First-principles data

formula  symmetry  experimental value  theory  average volume per atom [Å3/atom]
TiAsTe  Immm, no. 71  volume 20.00 Å³/atom (153 K, diffraction)  r2SCAN+D4  20.1